1. rocksalt NbC (Fm-3m), at 5 GPa: GGA-PBEsol density of states within about 0.2 eV of the Fermi level 0.355 states/eV per atom, mean Fermi velocity 8.307 10⁵ m/s, shear modulus (Hill average) 221.8 GPa, Young's modulus (Hill average) 547.4 GPa, elastic constant C11 766.3 GPa, elastic constant C12 131.0 GPa [experiment: NbC (Fm-3m) at ambient pressure: shear modulus = 198 GPa (room-temperature experiment of Brown et al. 1966), Young's modulus = 580 GPa; NbC (rock salt, Fm-3m) at ambient pressure: C11 = 620 GPa (single crystal), C12 = 200 GPa (single crystal)]
2. Heusler SnAg2Li (Fm-3m): GGA-PBEsol density of states within about 0.2 eV of the Fermi level 0.232 states/eV per atom, mean Fermi velocity 12.00 10⁵ m/s, shear modulus (Hill average) 21.15 GPa, Young's modulus (Hill average) 57.99 GPa, elastic constant C11 82.13 GPa, elastic constant C12 71.08 GPa
3. AlAg (P3m1): GGA-PBE (remark: doubtful) density of states within about 0.2 eV of the Fermi level 0.302 states/eV per atom, mean Fermi velocity 7.541 10⁵ m/s
4. MoWN2 (P-6m2): LDA density of states within about 0.2 eV of the Fermi level 0.513 states/eV per atom, mean Fermi velocity 6.349 10⁵ m/s
5. HfTiC2 (P4/mmm): LDA density of states within about 0.2 eV of the Fermi level 0.150 states/eV per atom, mean Fermi velocity 5.181 10⁵ m/s
6. WTaAl2 (P4/mmm): GGA-PBEsol density of states within about 0.2 eV of the Fermi level 0.607 states/eV per atom, mean Fermi velocity 4.809 10⁵ m/s, Drude plasma energy (mean over directions) 6.390 eV, Drude plasma energy (in the basal plane) 6.423 eV, Drude plasma energy (along c) 6.322 eV, resistivity times mean free path, ρλ (mean over directions) 8.238 10⁻¹⁶ Ω m²
7. AlB2-type NbB2 (P6/mmm), +0.5% uniaxial strain along [0001]: WC density of states within about 0.2 eV of the Fermi level 0.339 states/eV per atom, mean Fermi velocity 8.258 10⁵ m/s, energy relative to the unstrained cell 0.245 meV/atom, uniaxial stress, positive in tension 1.887 GPa
8. Cu (Fm-3m), -0.75% biaxial strain in the (001) plane: r²SCAN density of states within about 0.2 eV of the Fermi level 0.284 states/eV per atom, mean Fermi velocity 11.42 10⁵ m/s, Drude plasma energy (mean over directions) 9.319 eV, Drude plasma energy (in the basal plane) 9.317 eV, Drude plasma energy (along c) 9.322 eV, resistivity times mean free path, ρλ (mean over directions) 6.525 10⁻¹⁶ Ω m² [experiment: unstrained Cu (Fm-3m): plasma energy = 9.3 eV (bulk), plasma energy = 9.3 eV (optical constants), plasma energy = 9 eV (approximate, Drude plasma energy)]
9. AlB2-type ScB2 (P6/mmm): WC density of states within about 0.2 eV of the Fermi level 0.308 states/eV per atom, mean Fermi velocity 6.022 10⁵ m/s
10. TaGa3 (I4/mmm): GGA-PBEsol density of states within about 0.2 eV of the Fermi level 0.194 states/eV per atom, Drude plasma energy (mean over directions) 2.637 eV, Drude plasma energy (in the basal plane) 2.635 eV, Drude plasma energy (along c) 2.641 eV, resistivity times mean free path, ρλ (mean over directions) 37.60 10⁻¹⁶ Ω m², resistivity times mean free path, ρλ (in the basal plane) 41.51 10⁻¹⁶ Ω m²
11. HgAgS (Cmcm): LDA density of states within about 0.2 eV of the Fermi level 0.387 states/eV per atom
12. Al2Ti4CN (P-3m1): r²SCAN density of states within about 0.2 eV of the Fermi level 0.434 states/eV per atom
13. face-centered cubic Ag, +1.5% biaxial strain in the (001) plane: SCC-DFTB (tight binding) density of states within about 0.2 eV of the Fermi level 0.338 states/eV per atom, mean Fermi velocity 11.65 10⁵ m/s
14. WSi (Pm-3m): GGA-PBE density of states within about 0.2 eV of the Fermi level 1.090 states/eV per atom, mean Fermi velocity 4.480 10⁵ m/s
15. B2 AlRu: r²SCAN density of states within about 0.2 eV of the Fermi level 0.742 states/eV per atom, mean Fermi velocity 5.883 10⁵ m/s, Drude plasma energy (mean over directions) 7.997 eV, resistivity times mean free path, ρλ (mean over directions) 5.579 10⁻¹⁶ Ω m²
16. In2Au (Fm-3m), at 3 GPa: optB88-vdW density of states within about 0.2 eV of the Fermi level 0.340 states/eV per atom, mean Fermi velocity 11.81 10⁵ m/s